Calculated properties

V6O13 (space group C2/m) / r2SCAN0 / K_0: 187 GPa
NZP-type RbTi2(PO4)3 / optB88-vdW / K_0: 118 GPa; vs expt.: bulk modulus 104 GPa (R-3c, single crystal, high-pressure single-crystal XRD)
PbFeO(BO3) (space group Pnma) / MS2 / K_0: 85 GPa
cubic GaSb / PET-OMat, Reuss's bound at 300 K, on a structure that the potential relaxed and DFT didn't / K_0: 41 GPa; vs expt.: bulk modulus 56.3 GPa (zincblende)
CeS (space group Fm-3m) / DFT-LDA / K_0: 105 GPa; vs expt.: bulk modulus 82 GPa (powder, isothermal, static compression)
BaMnF4 (space group #36) / HSE06+D3, Reuss's bound, as under hydrostatic pressure / K_0: 54 GPa
AlB2-type HfB2 (space group #191) / HSE06 hybrid DFT / K_0: 262 GPa; vs expt.: bulk modulus 282 GPa (powder, radial X-ray diffraction under pressure)
magnesite (MgCO3) (space group R-3c) / BEEF-vdW / K_0: 100 GPa; vs expt.: bulk modulus 112 GPa (magnesite, isothermal)